Computed values

Within MS-PBEl, EuIr₂Ge₂ (#139) is found to have a magnetic moment of 1.37 μ_B/atom. MnInAl (#131) was studied in PBEsol+SOC (remark: not the ground state), where its magnetic moment equals 0.53 μ_B/atom. Within r²SCAN, ScMnCo₄ (#216) is found to have a magnetic moment of 1.67 μ_B/atom. Al6MoWCo4 (I4/mmm) was studied in r²SCAN, where its magnetic moment equals 0.17 μ_B/atom. Ag₂MnSiS₃Se (#8) was studied in LDA, where its magnetic moment equals 0.62 μ_B/atom. Within MS1, MnIr3 (P4/mmm) (+1.5% biaxial strain in the (110) plane) (remark: not the ground state) is found to have a magnetic moment of 0.00 μ_B/atom. Within PBEsol+SOC, PtMn (#123) (ε_biax = +0.75% in the (110) plane) is found to have a magnetic moment of 0.00 μ_B/atom. MnFe2Ni (I4/mmm) (+1% biaxial strain in the (001) plane) was studied in PBEsol (remark: doubtful), where its magnetic moment equals 0.50 μ_B/atom. Within PBEsol, LiNiBr4 (I-4) is found to have a magnetic moment of 0.00 μ_B/atom. Within TASK, Cr2Se3 (R-3c) is found to have a magnetic moment of 1.20 μ_B/atom. Within HSE06+D3(BJ), α-O (at 4.5 gigapascals) is found to have a magnetic moment of 1.00 μ_B/atom. Within TPSS, Heusler Co₂MnGa (+2% biaxial strain parallel to (111), zero out-of-plane strain) is found to have a magnetic moment of 1.04 μ_B/atom. In the lab, unstrained Co2MnGa (L21 full Heusler (Cu2MnAl type), Fm-3m) shows a saturation moment per atom of 1.012 μB (magnetometry). Within LDA+SOC, Mn₃RhAs (#115) is found to have a magnetic moment of 0.00 μ_B/atom. Within PBEsol, FeCo₃Cu₂ (#10) is found to have a magnetic moment of 1.22 μ_B/atom. Nb₃CrC₄ (#221) (ε_biax = +2% in the (001) plane) was studied in PBEsol, where its magnetic moment equals 0.26 μ_B/atom. Within TASK, Cu₂MnI₄ (#121) is found to have a magnetic moment of 0.00 μ_B/atom. Within PBEsol, V₂Zn₃ (#2) is found to have a magnetic moment of 0.10 μ_B/atom. anhydrous copper nitroprusside (FeCuC₅N₆O) (ε_biax = -1.2% in the (001) plane) was studied in PBEsol+U, where its magnetic moment equals 0.07 μ_B/atom. Within HSE06, wolframite-type NiMoO₄ (#13) (ε_biax = +2% in the (010) plane) (remark: not the ground state) is found to have a magnetic moment of 0.33 μ_B/atom. B2 FeAl was studied in PBEsol, where its magnetic moment equals 0.34 μ_B/atom. BaMnO2 (Cmcm) was studied in r²SCAN, where its magnetic moment equals 0.92 μ_B/atom. Within MS2, L12 CrPt3 (Pm-3m) (+2.25% biaxial strain in the (110) plane) is found to have a magnetic moment of 0.69 μ_B/atom. Experimentally, unstrained Cr0.25Pt0.75 (Pm-3m) has a saturation moment per atom of 0.63 μB (spontaneous magnetization). Within LDA, L10 FePt (#123) (at 6 gigapascals) is found to have a magnetic moment of 1.52 μ_B/atom. When FePt (P4/mmm) at ambient pressure is measured, the net moment is 1.7 μB/atom. NiC₂N₂SeS (#8) was studied in TASK, where its magnetic moment equals 0.29 μ_B/atom. CaCo2O6 (P-31m) (+2.25% uniaxial strain along [11-20]) was studied in r²SCAN, where its magnetic moment equals 0.44 μ_B/atom. VTa₅Pt₂ (#115) was studied in r²SCAN, where its magnetic moment equals 0.12 μ_B/atom. Zr₂Cu₃Si (#166) (at the lattice parameters of Zr₂Rh₃Si) was studied in HSE06, where its magnetic moment equals 0.41 μ_B/atom. Within r²SCAN, Hf₃Co₃Ni₃In₂Ga (#44) is found to have a magnetic moment of 0.49 μ_B/atom. Within PBEsol, Ni₂AuAg (#225) is found to have a magnetic moment of 0.11 μ_B/atom. Within LDA, MnRu₂Al (#166) is found to have a magnetic moment of 0.00 μ_B/atom. Within PBEsol, VSeTe (C2/m) is found to have a magnetic moment of 0.17 μ_B/atom. MnCo₃ (#221) was studied in r2SCAN+rVV10, where its magnetic moment equals 2.24 μ_B/atom. As measured, Co0.75Mn0.25 (alloy, Fm-3m) has a saturation moment per atom of 0.5 μB (magnetisation).